Calculated properties

scheelite-type BaMoO$_4$ (I4$_1$/a, tetragonal); r2SCAN+U, quasi-harmonic to first order; α$_V$/3 (300 K, r2SCAN+U): 11.7 ×10⁻⁶ K⁻¹; mean linear thermal expansion coefficient from 300 to 1000 K calculated with r2SCAN+U: 12.5 ×10⁻⁶ K⁻¹; r2SCAN+U Grüneisen parameter γ at room temperature: 1.13; thermal pressure coefficient (∂P/∂T)_V at room temperature (r2SCAN+U): 2.16 MPa/K; vs experiment: linear thermal expansion coefficient = 8.53 10⁻⁶/K (powder, 298 to 1273 K, high-temperature X-ray diffraction)